Simulation summary

GGA-PBEsol predicts that HfZrSi₂O₈ (I-4m2, tetragonal) ((001) plane strained biaxially by -1.5%) has a volume of 10.6 Å³/atom. LDA gives MnZnTe₂ (R3m, rhombohedral) (remark: not the ground state) a volume of 27.8 Å³/atom. PET-OMAD-S+D3(BJ) (machine-learned potential) predicts that In2B4N3P3 (Amm2) (at 8 GPa) has a volume of 12.3 Å³/atom. Experimentally, Sb (R-3m) has a volume of 29.96 Å³/atom (4 K, diffraction). LDA gives bcc Sb a volume of 25.5 Å³/atom.